First-principles data

crystal  symmetry  case  method  remark  result  experimental value
In5Cl9  No. 167  -2.4% biaxial strain in the (0001) plane  PBEsol  -  volume 26.0 Å³ per atom  unstrained In5Cl9 (R-3c): volume = 28.01 Å³/atom (diffraction)
BaAgAs  No. 194  -1.5% biaxial strain in the (10-10) plane  r2SCAN  -  lattice constant c 8.867 Å; density 6.513 g/cm³; mean distance to the nearest neighbour 2.918 Å; shortest distance from Ba to its first shell of neighbours 3.450 Å; longest distance from Ba to its first shell of neighbours 3.493 Å; strain normal to the (10-10) plane 0.840 %  unstrained BaAgAs (P63/mmc): a = 4.607, c = 8.915 Å (powder XRD)
SnSi3C4  P-43m  -  PBEsol  -  volume 11.8 Å³ per atom  -
Hf  Im-3m  -  PBEsol  -  calculated band gap 0.00 eV  Hf (P63/mmc): band gap = 0 eV (a metal, no gap)
SrAgSeBr  P4/nmm  -  PBEsol  -  mean electron effective mass 0.17 electron masses  -
Bi2Te2O  -  2D sheet  PBE+D3  doubtful  electron affinity 3.96 eV  -
GaAlAs2  No. 8  -  PBEsol  -  hole mass (harmonic mean over directions) 0.184 m_e  -
SrZrO3  No. 160  -  PW91  doubtful: it includes the strain energy of another functional's geometry  energy relative to the Amm2 structure 0.26 meV/atom  -
MoP  P-6m2  at 5 GPa  PBEsol  -  density of states within about 0.2 eV of the Fermi level 0.368 states/eV per atom; mean Fermi velocity 6.508 10⁵ m/s  -
HfTi3  No. 44  +2.4% uniaxial strain along [100]  PBEsol  -  volume 18.1 Å³ per atom  -
α-quartz BeF2  -  -  GW (G₀W₀@PBE)  -  calculated band gap 12.95 eV  -
Pb2SnSeTe2  No. 8  -  r2SCAN  -  volume 32.6 Å³ per atom  -
YScAl2As4  No. 166  -  PBE  -  density of states within about 0.4 eV of the Fermi level 0.271 states/eV per atom  -
Pb2HfTiO6  No. 225  -  PBEsol  doubtful  mean electron effective mass 0.77 electron masses  -
W2PtSi3  No. 8  -  TPSS  doubtful: it includes the strain energy of another functional's geometry  formation energy -0.17 eV per atom  -
La3Tl  Pm-3m  -2.4% biaxial strain in the (001) plane  r2SCAN  -  density of states within about 0.2 eV of the Fermi level 1.261 states/eV per atom; mean Fermi velocity 2.865 10⁵ m/s; energy relative to the unstrained cell 5.795 meV/atom; mean in-plane stress, positive in tension -1.456 GPa  -
tetragonal ZrO2  -  -3% biaxial strain in the (110) plane  PBE  -  lowest optical phonon at the zone centre (negative if imaginary) 122.7 cm⁻¹; mean electronic relative permittivity 5.568; long-wavelength refractive index (mean over directions) 2.360  ZrO2 (tetragonal, P42/nmc): refractive index = 2.05 (film, visible region, approximate); unstrained ZrO2 (tetragonal, P42/nmc): electronic permittivity = 4.9 (orientation average)
SnZrO3  Pm-3m  -  HSE06@PBE  -  calculated band gap 2.74 eV  -
SrCr2As2  No. 139  +2.4% uniaxial strain along [001]  PBE  -  mean transverse strain -0.823 %  -
HfSi2N4  R3m  -3% biaxial strain in the (11-20) plane, other dimensions held  PBEsol  -  hole mass (harmonic mean over directions) 0.992 m_e; mean in-plane stress, positive in tension -16.35 GPa  -
Ta5V2C6Si  No. 160  -  r2SCAN  -  lattice constant a 3.106 Å; lattice constant c 57.31 Å; density 11.51 g/cm³; mean distance to the nearest neighbour 2.194 Å  -
Cu2Se  No. 166  on the lattice of Cu2S  PBE+D3  -  calculated band gap 0.48 eV  unstrained Cu2Se (phase not stated): band gap = 1.4 eV
W2IrPt  No. 25  -1.5% biaxial strain in the (100) plane  PET-MAD-S 1.6 (machine-learned potential)  -  energy relative to the unstrained cell 12.36 meV/atom; mean in-plane stress, positive in tension -8.860 GPa  -
Pb2HfNbO6  No. 123  -0.75% biaxial strain in the (001) plane  PBEsol  -  density of states within about 0.2 eV of the Fermi level 0.356 states/eV per atom; mean in-plane stress, positive in tension -3.025 GPa  -
BaCaTi2O6  No. 123  -1.2% biaxial strain in the (110) plane  LDA  -  strain normal to the (110) plane 0.796 %  -
SiGe  P-6m2  -1.5% biaxial strain in the (10-10) plane  r2SCAN  -  energy relative to the unstrained cell 6.603 meV/atom; mean in-plane stress, positive in tension -3.240 GPa  -
ThRu2  No. 227  -1% biaxial strain in the (001) plane  WC  doubtful: the average over energy may be far from the value at the Fermi level itself, and can even change the other way  density of states within about 0.2 eV of the Fermi level 1.218 states/eV per atom  -
KPO3  No. 160  at 2 GPa  PBEsol  -  elastic constant C11 61.90 GPa; elastic constant C12 18.81 GPa; elastic constant C13 10.66 GPa; elastic constant C33 30.64 GPa; elastic constant C44 6.13 GPa  -
TiCo2Cu  No. 156  -  PW91  -  density of states within about 0.2 eV of the Fermi level 0.887 states/eV per atom; mean Fermi velocity 2.584 10⁵ m/s; spin polarisation near the Fermi level -30.26 %; largest spin moment on one atom 1.611 μB  -
PbTiO3  No. 160  -  r2SCAN  -  calculated band gap 2.53 eV  -
Mg5Zn2O7  No. 139  +1.2% uniaxial strain along [001]  PBE  -  mean electron effective mass 0.30 electron masses  -
CuSe  Fm-3m  -  AM05  -  calculated band gap 0.00 eV  -